tetragonal Ti4AlN4 (I4/m, #87) by rVV10 -> calculated band gap 0.0 eV
rhombohedral Na3InCl6 (R3, #146), under 1 GPa by DD-r²SCANH -> calculated band gap 7.3 eV
tetragonal Cu2CrGeSe4 (I-42m, #121), under biaxial strain of +3% in the (001) plane by PBEsol+DMFT -> calculated band gap 0.0 eV
Al3P2Sb (Immm), on the lattice of Al3As2Sb by MVS -> calculated band gap 0.0 eV
Mg3Y3RhCuZn (P-62c), +3.38% shear strain between [1-100] and [11-20] by optB88-vdW -> calculated band gap 0.0 eV
tetragonal CuAuLi8 (I41/a, #88), under biaxial strain of -1% in the (001) plane by HSE -> calculated band gap 0.0 eV
rhombohedral Sc4SeO2 (R-3m, #166) by mBEEF -> calculated band gap 0.0 eV
α-MnMoO4-type CrVO4 (C2/m), at 3 GPa by HSE -> calculated band gap 3.2 eV; vs experiment: CrVO4 (orthorhombic CrVO4-type (phase III), Cmcm) at ambient pressure: band gap 2.62 eV (powder, 300 K, optical absorption)
C3H20N4S10 (Fmm2), at 0.5 GPa by PBE0 -> calculated band gap 3.2 eV
tetragonal Mn2FePtPd2 (P4mm, #99) by MS-PBEl (remark: not the ground state) -> calculated band gap 0.0 eV
SnGe3P4 (Pm) by HSE06+D3(BJ) -> calculated band gap 0.2 eV
SrSi2-type barium disilicide, under biaxial strain of -1.2% in the (001) plane by evGW@r²SCAN (remark: doubtful) -> calculated band gap 0.3 eV; vs experiment: unstrained BaSi2 (phase not stated): band gap 1.3 eV (indirect, approximate)
tetragonal Cr2NiAu (P4/mmm, #123) by SCAN+rVV10 -> calculated band gap 0.0 eV
cubic titanium phosphide (TiP) (Fm-3m, #225) by TPSS -> calculated band gap 0.0 eV
orthorhombic B6NP5 (Pmm2, #25), under biaxial strain of -1.5% in the (001) plane by DD-RSH-CAM -> calculated band gap 1.7 eV
orthorhombic Cu4Sc4Se7S (Imm2, #44) by WC -> calculated band gap 1.2 eV